Within evGW@r2SCAN, MgZn3O4 (#121) (+1% uniaxial strain along [100]) is found to have a theoretical band gap of 4.14 eV. Measurements on MgZn3O4 (alloy, P63mc) find a band gap of 3.83 eV (film, optical absorption).

RbCdP (#194) (on the lattice of KCdP) was studied in PBEsol+D3(BJ), where its theoretical band gap equals 0.66 eV.

BaAuSn (#194) (+0.75% biaxial strain in the (11-20) plane) was studied in HSE, where its theoretical band gap equals 0.00 eV.

Al5PAsSb3 (#160) was studied in HSE12+SOC, where its theoretical band gap equals 1.09 eV.

Within revM11, CdCN2 (#122) is found to have a theoretical band gap of 8.78 eV.

Na2OsZnC6N6 (Fm-3m) was studied in DD-r2SCANH, where its theoretical band gap equals 5.16 eV.

Within LDA (VWN), Be4S3O (#215) is found to have a theoretical band gap of 2.35 eV.

Within DSH, Ba2AlNbO6 (#225) (-2.4% uniaxial strain along [111]) is found to have a theoretical band gap of 5.47 eV.

Within HSE, CsScO2 (P63/mmc) is found to have a theoretical band gap of 3.80 eV.

Within HSE, BeCdSn2As4 (#121) is found to have a theoretical band gap of 0.63 eV.

Within PBEsol+SOC, TaW2NbP4 (#187) is found to have a theoretical band gap of 0.00 eV.

Within sX-LDA, L12 Pt3Ga (#221) is found to have a theoretical band gap of 0.00 eV.